As measured, IrMo (Pmma) has a = 4.429, b = 2.752, c = 4.804 Å (diffraction, on the paper's own axes). B19 IrMo was studied in r2SCAN, where its a-axis length equals 4.428 Å, its lattice parameter b equals 2.758 Å, its lattice parameter c equals 4.824 Å, its volumetric mass density equals 16.25 g/cc, its average nearest-neighbor distance ⟨d_NN⟩ equals 2.713 Å and its minimum first-shell coordination distance d_min of Ir equals 2.713 Å.